First-principles data

r²SCAN+rVV10 predicts that HfPdSe2S2 in No. 164 has an energy of formation of -1.04 eV per atom. r²SCAN+rVV10 predicts that Pd2HgP2S2 in P21/c has an energy of formation of -0.35 eV per atom. HSE06 predicts that Cs2O in No. 166 has an energy of formation of -0.91 eV per atom. As measured, Cs2O (R-3m) has a formation enthalpy of -345.9 kJ/mol, or -1.195 eV/atom (298 K, thermochemical tables). r2SCAN gives Ga3ScN4 in No. 156 an energy of formation of -0.92 eV per atom. r2SCAN gives CdHf3B4 in No. 187 an energy of formation of -0.80 eV per atom. r2SCAN predicts that Zn4BeO5 in I-4 has an energy of formation of -1.87 eV per atom. r2SCAN gives PaLaO4 in No. 141 an energy of formation of -3.95 eV per atom. HSE06+D3 predicts that ThGeTe4 in No. 36 has an energy of formation of -0.75 eV per atom. r2SCAN predicts that Re2NbTi in No. 225 has an energy of formation of -0.44 eV per atom. r²SCAN+rVV10 predicts that CuLuSrTe3 in No. 63 has an energy of formation of -1.36 eV per atom. r2SCAN gives NbSr2SbO6 in No. 148 an energy of formation of -2.64 eV per atom. r2SCAN gives Al4Ga2Pt3 in No. 164 an energy of formation of -0.86 eV per atom. r²SCAN+rVV10 gives Cd2Hf3B4 in No. 164 an energy of formation of -0.74 eV per atom. r²SCAN+rVV10 predicts that VLi2SbO6 in No. 146 has an energy of formation of -2.16 eV per atom. PBEsol predicts that MoAgO3 in No. 221 has an energy of formation of -1.37 eV per atom. PBEsol gives Cd2Zr3 in No. 139 an energy of formation of -0.15 eV per atom. r²SCAN+rVV10 gives Li3YBr6 in C2/m an energy of formation of -1.88 eV per atom. rev-vdW-DF2 predicts that TiTe in No. 187 has an energy of formation of -0.66 eV per atom. PBE gives Li2Mg2In in R-3m an energy of formation of -0.18 eV per atom. r2SCAN gives LiBeGe in F-43m an energy of formation of -0.03 eV per atom. r2SCAN gives InCsH4 in No. 160 an energy of formation of -0.13 eV per atom. r²SCAN+rVV10 predicts that Cs4GeBr3Cl3 in No. 161 has an energy of formation of -1.82 eV per atom. PBE predicts that Th2HgN2 in No. 139 has an energy of formation of -1.32 eV per atom. r2SCAN gives BaRe2O8 in C2/m an energy of formation of -2.19 eV per atom.